Simulation summary

compound; space group; case; functional; remark; result; experiment
kyanite (Al2SiO5); -; point defect Cd_Al (site 3 of 4), substituted fraction x = 1/8; r2SCAN; -; ΔE_sub 8.17 eV; -
cubic SrTiO3; -; point defect Sr_Ti^×, calculated in a cell of 40 atoms; PBEsol; doubtful; "net spin magnetic moment per cell 0.132 μ_B; maximum spin magnetic moment on a single atom 0.017 μ_B"; -
Au3Ag3Sn2; P-6m2; -; PBEsol; doubtful; electronic density of states near the Fermi level (within about 0.4 eV) 0.277 states/eV per atom; -
Mg2AlInP2O10; P21; -; HSE06@PBE; -; calculated energy gap 5.69 eV; -
Li4ZrTiSi2O10; P4mm; -; PBEsol; -; volume per atom 10.5 Å3/atom; -
WMo2S6; Cm; sheet, 2 layers; PBE+D3(BJ); doubtful; electron affinity (EA) 4.10 eV; -
Mo4SSeTe6; -; 2D sheet; r2SCAN; -; electronic density of states near the Fermi level (within about 0.4 eV) 0.299 states/eV per atom; -
HfTaSe3Te; Pm; -; r2SCAN+D3(BJ); -; "lattice parameter along the a axis 6.337 angstrom; lattice parameter b 3.650 angstrom; lattice parameter c 12.77 angstrom"; -
Sb4SeTe5; P-1; point defect Bi_Sb (next to 2 Se and 4 Te), substituted fraction x = 1/12; r2SCAN; -; ΔE_sub -0.35 eV; -
Rb2LiFeF6(11-20) surface; P-3m1; 6.1 Å thin film; PBEsol; -; electron affinity (EA) 4.13 eV; -
Zn6Te3S2Se; P-4m2; -; PBEsol; -; volume per atom 23.9 Å3/atom; -
D023-ZrGa3(100) surface; I4/mmm; 6.0 Å thin film; PBE; -; electronic density of states near the Fermi level (within about 0.2 eV) 0.425 states/eV per atom; -
TaWMoP3; P3m1; Zr substituting for Ta, 1 in 4; r2SCAN; -; "lattice parameter along the a axis 3.271 angstrom; lattice parameter c 9.759 angstrom; ⟨d_NN⟩ (dopant site, 6-fold coordination) 2.584 angstrom; relative change in mean atomic volume 1.286 %"; -
rhombohedral GeSe; R3m; sheet, 5 layers; rev-vdW-DF2; doubtful; E_vac − E_F 5.42 eV; GeSe (Pnma): work function 5.27 eV (photoemission)
ZrNb3C2N2; P3m1; -; PBEsol; -; bulk modulus B 304 GPa; -
InAl3N3P; Cm; neutral N interstitial, 24-atom cell, from the pure elements; PBEsol; -; E_form 0.98 eV; -
In3AlO6; R3; point defect Ge_In (site 3 of 3), 16.7% Ge substitution; r2SCAN; doubtful; "net spin magnetic moment per cell 0.093 μ_B; maximum spin magnetic moment on a single atom 0.040 μ_B"; -
HgGeSe2; Pmn21; (100) surface, 3.9 Å film; PBEsol; -; calculated smallest valence-to-conduction band gap at the same k-point 0.583 eV; -
FePd(10-10) surface; P63/mmc; 9.2 Å thin film; PBEsol; -; E_surf 1.81 J/m²; -
rutile-type IrO2(001) surface; -; 4.7 Å thin film; PBEsol; -; calculated energy gap 0.00 eV; bulk IrO2 (rutile, P42/mnm): band gap 0 eV (metallic, no gap)
Zn2SeTe(100) surface; Pmn21; 8.3 Å thin film; PBE; doubtful: it includes the strain energy of another functional's geometry; E_surf 0.18 J/m²; -
Cu2WS4; -; point defect As_S in a sheet, 25% As substitution; PBEsol; doubtful; E_vac − E_F 5.55 eV; -
Y2TaNbO8; C2; point defect Nb_Y^× (site 2 of 2), 24-atom cell, μ_i = μ_i(pure element); r2SCAN; doubtful: it includes the strain energy of another functional's geometry; E_form 5.58 eV; -
SnSi3Ge4; Amm2; point defect Al_Sn, doped at 1 in 4, biaxially strained by -2% in the (001) plane; PET-MAD-S 1.6 (machine-learned potential); -; ΔE_sub -0.39 eV; -
PdAs2; Pa-3; point defect Pd_i^×, calculated in a cell of 24 atoms; r2SCAN; -; electronic density of states near the Fermi level (within about 0.4 eV) 0.322 states/eV per atom; -
In2Ga3As5; Cm; Cd substituting for In (site 2 of 2), 1 in 6; PBEsol; -; "lattice parameter along the a axis 7.123 angstrom; lattice parameter b 4.117 angstrom; lattice parameter c 17.05 angstrom; ⟨d_NN⟩ (dopant site, 4-fold coordination) 2.572 angstrom; relative change in mean atomic volume -0.516 %"; -
Al3B2P2As3(11-20) surface; R3m; 5.6 Å thin film; MACE-MPA-0 (machine-learned potential); -; E_surf 0.48 J/m²; -
Ga3PAs2(100) surface; Imm2; 5.9 Å thin film; HSE06@PBE; -; electron affinity (EA) 4.65 eV; -
W2Si3Ge(010) surface; Amm2; 4.6 Å thin film; PBEsol; -; E_surf 2.29 J/m²; -
Li6MgCl8; I4/mmm; point defect Co_Li, substituted fraction x = 1/12; r2SCAN; -; "net spin magnetic moment per cell 2 μ_B; maximum spin magnetic moment on a single atom 1.882 μ_B"; -
HfVS4; Pc; -; MACE-MPA-0 (machine-learned potential); -; E_f -1.00 eV per atom; -
CaPbB4C4(100) surface; I422; 10.8 Å thin film; MACE-MPA-0 (machine-learned potential); -; E_surf 2.14 J/m²; -